DFT results

WBSe3 (space group P-3m1) by r2SCAN+rVV10 => volume 19 Å³/atom
orthorhombic SnGe3B12 (space group Imm2) by DFT-r2SCAN => volume 11 Å³/atom
SrBeGe (space group P63/mmc) by DFT-PBEsol => volume 21 Å³/atom
monoclinic gallium niobate (GaNbO4) (space group C2/m) by DFT-r2SCAN => volume 12 Å³/atom; vs measured: GaNbO4 (C2): volume = 12.59 Å³/atom (diffraction)
rhombohedral VMo8Fe (space group R3m) by DFT-r2SCAN => volume 15 Å³/atom
rhombohedral Sr2Zr7O16 (space group R-3) by DFT-r2SCAN => volume 13 Å³/atom
rhombohedral MoTc6C (space group R-3) by DFT-r2SCAN => volume 13 Å³/atom
orthorhombic LaAlN2 (space group Pbca), spin-restricted by DFT-r2SCAN => volume 14 Å³/atom